According to DFT-PBEsol, BaCaPb2Sn4O12 [P4/mmm] has a ΔEf of -1.86 eV/atom. At the AM05 level, a (0 1 0) slab of La₃NPSb [P2₁/m] (film thickness 12.9 Å) (remark: doubtful: it includes the strain energy of another functional's geometry) shows an E_surf of 0.97 J m⁻². According to DFT-PBEsol, the point defect Te_As (site 1 of 4) in Al₄As₄GaN [Cm] (on 1 of 20 sublattice sites) has a calculated maximum gap around the Fermi energy of 0.450 eV and a calculated HOMO-LUMO energy gap ΔEHL of 0.000 eV. At the DFT-r2SCAN level, the point defect Ge_Sc (site 1 of 3) in ordered Sc₀.₅In₀.₅N [P3m1] (on 1 of 9 sublattice sites) (remark: doubtful) shows a net spin magnetic moment per cell of 0.125 μ_B and a maximum atom-resolved spin moment of 0.031 μ_B. According to DFT-HSE06, the point defect Fe_Pd in Al₂Pd [Fm3̄m] (on 1 of 16 sublattice sites) has a DOS within ~0.4 eV of EF of 0.321 states/eV per atom. At the WC level, CrHf₂N₃ [Immm] shows a DOS within ~0.2 eV of EF of 0.299 states/eV per atom, a spin polarisation near the Fermi level of -24.42 % and a maximum atom-resolved spin moment of 2.279 μ_B. At the DFT-HSE06 level, the point defect P_C (site 6 of 6) in C₃GeSi₃Sn [P1] (on 1 of 12 sublattice sites) shows a DOS within ~0.4 eV of EF of 0.130 states/eV per atom. According to DFT (LDA), the point defect Au_Ir in IrRu [I4₁/amd] (on 1 of 16 sublattice sites) has a DOS within ~0.4 eV of EF of 0.993 states/eV per atom. At the SevenNet-0 (machine-learned potential) level, FeNi₃ [P6₃/mmc] shows an atomic volume of 11.0 Å3/atom. Measurements on FeNi3 (Pm-3m) find a volume of 11.14 Å³/atom (diffraction). At the r2SCAN+D3(BJ)-ATM level, a (0 0 1) slab of In₂PdSc [Cmcm] (film thickness 14.5 Å) shows a DOS within ~0.2 eV of EF of 0.439 states/eV per atom. At the TM level, BaHgKSb [F4̄3m] shows a hole eff. mass (directional harmonic avg.) of 0.446 mₑ. According to DFT (LDA), a neutral Nb-on-Al antisite in AlNbO4 [P2/c] (48-atom cell) has a net spin magnetic moment per cell of 1.997 μ_B and a maximum atom-resolved spin moment of 0.785 μ_B. According to mTASK, the point defect Sn_Al (next to 4 As) in Al₃As₂Sb [Pmn2₁] (on 1 of 12 sublattice sites) has a calculated maximum gap around the Fermi energy of 0.981 eV and a calculated HOMO-LUMO energy gap ΔEHL of 0.000 eV. According to DFT-PBEsol, a (010)-oriented slab of Ni₂Sc₂Zn (~8 Å thick, indexed on the ordered crystal's axes, outermost Ni replaced by Co) has a vacuum work function of 3.88 eV. According to DFT-HSE06, the point defect Ir_Cd in cadmium cyanamide (CdCN₂) [R3̄m] (on 1 of 8 sublattice sites) has a calculated maximum gap around the Fermi energy of 2.531 eV and a calculated HOMO-LUMO energy gap ΔEHL of 0.000 eV. According to DFT-r2SCAN, the point defect La_Y (5-fold site) in C₅Y₄ [Pbam] (on 1 of 16 sublattice sites) has a length of lattice vector a of 6.628 Å, a lattice constant b of 12.01 Å, a unit cell dimension c of 3.686 Å and a volumetric strain based on volume per atom of 1.284 %. According to vdW-DF3-opt2, a (1 0 0) slab of N₂SrTi [P4/nmm] (film thickness 5.8 Å) has a conduction band minimum below the vacuum level of 2.24 eV. At the DFT-r2SCAN level, ordered K₀.₆Na₀.₄I [Immm] shows a ΔEf of -1.72 eV/atom. At the DFT-HSE06 level, the neutral point defect P_In (next to 2 N) in As₂In₄NP [Pmm2] (32-atom supercell, referenced to the pure elements) (remark: doubtful: it includes the strain energy of another functional's geometry) shows an E_form of 1.23 eV. At the HSEsol level, a (112̄0) slab of zinc selenide (ZnSe) [R3m] (film thickness 4.0 Å) (remark: doubtful: it includes the strain energy of another functional's geometry) shows an E_surf of 0.33 J m⁻². As measured, ZnSe (F-43m) has a surface energy of 0.6 J/m² ((110) face, fracture energy, fracture experiments). According to HSEsol, Cu₂FeRh [I4̄m2] has a DOS within ~0.2 eV of EF of 0.310 states/eV per atom, a spin polarisation near the Fermi level of -32.41 % and a maximum atom-resolved spin moment of 3.601 μ_B. According to DFT-PBEsol, a (1 1 0) slab of hafnium germanate (HfGeO₄) [I4₁/amd] (film thickness 11.8 Å) has a calculated Eg (direct) of 3.486 eV. At the SevenNet-l3i5 (machine-learned potential) level, the neutral point defect Hf_P in HfP₂Pd₂ [P3̄m1] (30-atom supercell, referenced to the pure elements) shows an E_form of 2.17 eV. At the DFT-PBEsol level, the (100) surface of ScTe4 [P4/mcc] (12.6 Å film) shows a conduction band minimum below the vacuum level of 4.80 eV.